First-principles data

AM05 predicts that Zn5S2Se2Te (space group I-4m2) has a calculated band-gap energy of 1.2 eV. HSE06@PBE predicts that the GaAl5N6 (10-10) surface (space group P31m) (9.4 Å thick film) has a calculated band-gap energy of 4.1 eV. HSEsol gives the (001) surface of galena (PbS) (space group Fm-3m) (11.8 Å film) a calculated band-gap energy of 1.7 eV. As measured, bulk PbS (Fm-3m) has a band gap of 0.42 eV (300 K). DFT (PBE) gives the (110) surface of CsLiCrO4 (space group F-43m) (8.7 Å film) (remark: doubtful) a calculated band-gap energy of 2.1 eV. HSE06@PBE predicts that the wurtzite ZnS (11-20) surface (space group P6_3mc) (5.8 Å thick film) has a calculated band-gap energy of 3.8 eV. Measurements on bulk ZnS (2H, P63mc) find a band gap of 3.91 eV (2 K, gap at Gamma). DFT (r2SCAN) gives the Na2PdC2 (11-20) surface (space group P-3m1) (8.9 Å thick film) a calculated band-gap energy of 0.8 eV. In experiments on bulk Na2PdC2 (P-3m1), the smallest direct gap is 2.09 eV (powder, diffuse reflectance). RPBE gives Si2CGe (space group Cm) a calculated band-gap energy of 0.0 eV. DFT (r2SCAN) predicts that the (001) surface of orthorhombic ZnSb (space group Pbca) (8.1 Å film) has a calculated band-gap energy of 0.8 eV. Experiment gives bulk ZnSb (Pbca) a band gap of 0.5 eV. DFT (PBE) predicts that the (111) surface of vacancy-ordered double perovskite Rb2TiCl6 (space group Fm-3m) (11.8 Å film) has a calculated band-gap energy of 2.2 eV. HSE06@PBE predicts that the Zn3SO2 (110) surface (space group Cmc2_1) (10.2 Å thick film) has a calculated band-gap energy of 3.2 eV. DFT (PBE) gives the ordered InP0.5As0.5 (11-20) surface (space group P3m1) (8.4 Å thick film) a calculated band-gap energy of 1.3 eV. vdW-DF-cx predicts that a 2D form of Ti2Sn3S10 (space group C2/m) (2 monolayers) has a calculated band-gap energy of 0.7 eV. HSE06@PBE gives a 2D form of In4TeSeS2 (space group Cm) (2 monolayers) a calculated band-gap energy of 1.8 eV. DFT (r2SCAN) predicts that the cubic Na3Bi (110) surface (13.4 Å thick film) (remark: doubtful: the gap is so narrow that the bands may be crossed or inverted) has a calculated band-gap energy of 0.1 eV. When Na3Bi (bilayer (two triple layers), (001) oriented, P63/mmc) is measured, the band gap is 0.41 eV (few layers, film, 2 layers, 5 K, scanning tunnelling spectroscopy). r²SCAN+rVV10 gives the InAlO3 (10-10) surface (space group P6_3/mmc) (11.3 Å thick film) a calculated band-gap energy of 1.9 eV. DFT (r2SCAN) predicts that a sheet of HfZr3Sn4Te16 has a calculated band-gap energy of 0.0 eV. DFT (r2SCAN) predicts that the TiMoN2 (10-10) surface (space group P-3m1) (7.4 Å thick film) has a calculated band-gap energy of 0.0 eV. DFT-LDA gives SnC (space group P3m1) a calculated band-gap energy of 0.0 eV. DFT (PBEsol) predicts that HfZr7C3N5 (space group Cm) has a calculated band-gap energy of 0.0 eV. hybrid DFT (HSE06) predicts that a (110)-oriented film of ThSiO4 (ca. 13 Å thick, outermost oxygen exchanged for sulfur) has a calculated band-gap energy of 3.3 eV. DFT (PBEsol) predicts that the (010) surface of Cd3In (space group Immm) (11.1 Å film) has a calculated band-gap energy of 0.0 eV. DFT-LDA predicts that ordered ZnSe0.75S0.25 (space group Pm-3m) has a calculated band-gap energy of 0.0 eV. HSEsol predicts that the Cs2O (001) surface (space group Pnnm) (4.2 Å thick film) has a calculated band-gap energy of 1.1 eV. Experimentally, bulk Cs2O (R-3m) has a band gap of 2.0 eV. LDA+SOC predicts that a sheet of WSSe (space group R3m) (4 layers) has a calculated band-gap energy of 0.0 eV. In the lab, WSSe (R3m) shows an optical gap of 1.84 eV (film, 1 layer, photoluminescence band centre). DFT (r2SCAN) gives Rb2SnF6 (space group P-3m1) a calculated band-gap energy of 6.1 eV. DFT (PBE) gives ordered Ge0.75Si0.25O2 (space group C2/m) a calculated band-gap energy of 2.3 eV. DFT (PBE) gives the ordered Mg0.5Cd0.5Te (11-20) surface (space group R3m) (4.6 Å thick film) a calculated band-gap energy of 2.4 eV. DFT (PBE) gives AlGa2P2As (space group Imm2) a calculated band-gap energy of 1.5 eV. HSE06@PBE gives SnSiGe2O8 (space group P-1) a calculated band-gap energy of 3.3 eV. DFT (PBE) predicts that the (10-10) surface of wurtzite AlN (space group P63mc) (5.4 Å film) has a calculated band-gap energy of 2.6 eV. Measurements on bulk AlN (P63mc) find a band gap of 6.0 eV (direct). PW91 predicts that zincblende GaN has a calculated band-gap energy of 1.8 eV. Experimentally, it has a band gap of 3.3 eV (zincblende, 0 K, direct). HSEsol predicts that the zincblende CuCl (110) surface (17.3 Å thick film) (remark: doubtful: the cells may differ in a second way, such as a distortion that only some of them made, so their differences needn't come from the stated change) has a calculated band-gap energy of 3.0 eV. In the lab, bulk CuCl (F-43m) shows a band gap of 3.5 eV (direct, approximate).